InAl4N5 [C2/m] by HSE06@PBE => calculated band gap E_g 4.26 eV [measured: Al0.8In0.2N (alloy, P63mc): band gap = 4.24 eV (film, along c, 300 K, spectroscopic ellipsometry)]
BiSbSeTe2 [Pm] by LDA (remark: doubtful: it includes the strain energy of another functional's geometry) => E_form -0.18 eV per atom